Simulation summary

compound  space group  theory  remark  ΔHf [eV/atom]  experimental value
Y4Cu3AgSn2  Cm  GGA-PBEsol  -  -0.50  -
AuLi2NaI4  I-42m  LDA  -  -1.13  -
ThCaI4Br2  C2  rVV10  -  -1.85  -
BaPtAl2  R-3m  HSE  doubtful: it includes the strain energy of another functional's geometry  -0.81  -
Cu3Pt  C2/m  LDA  doubtful: it includes the strain energy of another functional's geometry  -0.08  Cu3Pt (Pm-3m): formation enthalpy -43.2 kJ/mol, or -0.112 eV per atom
GaNb2  I4/mmm  HSE  -  -0.26  -
Al4In3As7  R3m  SOGGA11  -  -0.40  -
AlIn2YN4  I-4  LDA  -  -0.89  -
Zn2SiO4  Cmmm  PBEsol+D3(BJ)  doubtful: it includes the strain energy of another functional's geometry  -1.92  Zn2SiO4 (R-3): formation enthalpy -1643.1 kJ/mol (298 K)
HfSi5C4Ge2  P3m1  HSE  -  0.18  -
RhIrHf2  Fm-3m  r2SCAN+D3(BJ)-ATM  -  -0.94  -
Tl2SiCl6  Fm-3m  r²SCAN  -  -1.26  -
AlGaNa2O4  I-4  r2SCAN+D3(BJ)  doubtful: it includes the strain energy of another functional's geometry  -2.41  -
CdGeAs2  P-4m2  HSE  doubtful: it includes the strain energy of another functional's geometry  -0.09  CdGeAs2 (I-42d): formation enthalpy -64.8 kJ/mol
AlMoSb  I4mm  LDA  -  -0.17  -
RhNiY  P-6m2  BEEF-vdW  -  -0.55  -
Al2Ca2Se5  Ima2  MS-B86bl  -  -1.29  -
Be2SnGeBi2As2  C2  PET-OMAD-S (machine-learned potential)  -  0.08  -
GaAg2Sc  P4/mmm  GGA-PBEsol  -  -0.22  -
K3NaS2  P-4m2  SevenNet-0 (machine-learned potential)  -  -1.05  -
In5AsSb4  Cm  HSE  -  -0.25  -
Nb2LaCaO6  R32  r²SCAN  -  -3.03  -
InPt3  Cmmm  HSE  doubtful: it includes the strain energy of another functional's geometry  -0.43  -
MgPt2Si2  C2/m  PET-OMAD-S (machine-learned potential)  -  -0.72  -
CrCo3  Pm-3m  GGA-PBEsol  -  0.01  -
ZnSn2Cd3O6  C2  r²SCAN  -  -1.17  -
Al4InAs4Sb  Imm2  GGA-PBEsol  -  -0.30  -
SnZrO4  C2/c  optB86b-vdW  doubtful: it includes the strain energy of another functional's geometry  -2.73  -
AlZnCsF6  P312  r2SCAN+SOC  -  -3.29  -
Ga2Ru4Sc3Hf3  I4/mmm  GGA-PBEsol  -  -0.67  -
In6Zr  Fm-3m  GGA-PBEsol  -  -0.12  -
Sn2Cu2Zr  I4/mmm  GGA-PBEsol  -  -0.08  -